Calculated properties

cubic LiCNi3 in Pm-3m was studied in PBE, where its magnetic moment equals 0.13 μB per atom.
HfGeSi in Fdd2 (on the lattice of TiGeSi) was studied in optB88-vdW, where its density of states within about 0.2 eV of the Fermi level equals 0.282 states/eV per atom.
Within PBEsol, cubic CsKNiF6 in F-43m is found to have a lowest optical phonon at the zone centre (negative if imaginary) of 66.80 cm⁻¹.
Within HSE03, a sheet of TiSn3S7Se is found to have a calculated smallest direct gap of 1.084 eV.
trigonal Hg4SSeTe2 in P3m1 was studied in PET-OMAD-S (machine-learned potential), where its lowest optical phonon at the zone centre (negative if imaginary) equals 10.75 cm⁻¹.
TiMoN2 in P3m1 was studied in r²SCAN, where its lattice constant a equals 3.084 Å, its lattice constant c equals 5.786 Å, its density equals 5.988 g/cm³ and its mean distance to the nearest neighbour equals 1.943 Å.
Within HSE06, GaTaAs2Br2 in Pm (at 0.5 GPa) is found to have a calculated band gap of 0.73 eV.
Within PBEsol, orthorhombic In2AlN3 in Cmc21 (+2.25% (100) biaxial strain) is found to have a volume of 14.0 Å³ per atom.
PbSi3C3Sn in R3m was studied in rev-vdW-DF2, where its density of states within about 0.2 eV of the Fermi level equals 0.218 states/eV per atom.
Within PBEsol, orthorhombic TiSi3O8 in Fmm2 is found to have a volume of 19.4 Å³ per atom.
Within PET-MAD-S 1.6 (machine-learned potential), rhombohedral InBSb2 in R3m is found to have an elastic constant C44 of 29.61 GPa, a Poisson's ratio (Hill average) of 0.271, a Vickers hardness (empirical estimate) of 4.311 GPa, a longitudinal speed of sound in a polycrystal of 3.898 km/s, a transverse speed of sound in a polycrystal of 2.183 km/s and an elastic Debye temperature of 245.5 K.
Within PBE+U, orthorhombic PtMnFeO4 in Imma is found to have a formation energy of -1.47 eV per atom.
Within MACE-MPA-0 (machine-learned potential), goethite (HFeO2) ([100] axis strained uniaxially by +0.5%) is found to have a volume of 9.2 Å³ per atom. As measured, unstrained HFeO2 (Pnma) has a volume of 8.55 Å³/atom (298 K, diffraction).
LaCo2Si in R-3m was studied in SCAN, where its density of states within about 0.2 eV of the Fermi level equals 0.742 states/eV per atom and its mean Fermi velocity equals 2.775 10⁵ m/s.
orthorhombic TaMn3Zn4 in Cmmm ((100) biaxial strain, ε∥ = +1.5%, ε⊥ = 0) was studied in PBEsol, where its magnetic moment equals 1.00 μB per atom.
Within LDA, rhombohedral Ga2B3N4P in R3m (remark: doubtful: it includes the strain energy of another functional's geometry) is found to have a formation energy of -0.80 eV per atom.
TaWS2Se2 in P-6m2 was studied in vdW-DF-cx, where its calculated band gap equals 0.00 eV.
Within r²SCAN, tetragonal NaBiSe2 in P4/mmm is found to have a volume of 25.8 Å³ per atom.
Within LDA, tetragonal MgSn3O4 in P4mm (pressurized to 8 GPa) is found to have a calculated band gap of 0.24 eV.
orthorhombic nickel monophosphide (NiP) in Cmcm was studied in PBE, where its density of states within about 0.2 eV of the Fermi level equals 0.428 states/eV per atom and its mean Fermi velocity equals 6.391 10⁵ m/s.
cubic ZrPtGe in F-43m was studied in PBEsol, where its elastic constant C44 equals 78.72 GPa.
Within PBE, a 2D sheet of Hf2Se3S is found to have an electron affinity of 5.02 eV.
Within PBE, monoclinic Ru2GeSi in P21 ([010] axis strained uniaxially by -0.75%) is found to have a volume of 13.9 Å³ per atom.
β-zinc diphosphate (pressurized to 3 GPa) was studied in rSCAN, where its calculated smallest direct gap equals 5.255 eV.
hexagonal LuRuB in P-62m was studied in PBE, where its density of states within about 0.2 eV of the Fermi level equals 0.736 states/eV per atom.
Within LAK, MoSi2-type AlAu2 in I4/mmm is found to have a density of states within about 0.2 eV of the Fermi level of 0.218 states/eV per atom and a mean Fermi velocity of 12.44 10⁵ m/s.
Within PBE, Cs2Pb2Cl3Br3 in P-4m2 (+2% biaxial strain in the (001) plane) is found to have a lattice constant a of 5.995 Å, a lattice constant c of 11.66 Å, a density of 4.065 g/cm³, a mean distance to the nearest neighbour of 3.179 Å, a shortest distance from Cl to its first shell of neighbours of 2.826 Å and a longest distance from Cl to its first shell of neighbours of 2.998 Å.
rhombohedral Pb2ZrHfO6 in R3m was studied in r²SCAN, where its volume equals 14.4 Å³ per atom.
Within LDA, rhombohedral InSc2AlSe6 in R3 is found to have an electron effective mass of 0.53 electron masses.
rhombohedral Zn5SSe4 in R3m ((0001) biaxial strain, ε∥ = +1%, ε⊥ = 0) was studied in PBEsol, where its electron effective mass equals 0.10 electron masses.
CuFe5Pt2 in Cmmm was studied in MACE-MPA-0 (machine-learned potential), where its volume equals 13.1 Å³ per atom.
Within PBEsol, orthorhombic silicon dioxide (SiO2) in Fddd ([100] axis strained uniaxially by +1%) is found to have an electron effective mass of 0.52 electron masses. In experiments on SiO2 (amorphous), the electron mass is 0.5 m_e (film, tunnelling effective mass, thermally grown thin oxide, Fowler-Nordheim tunnelling).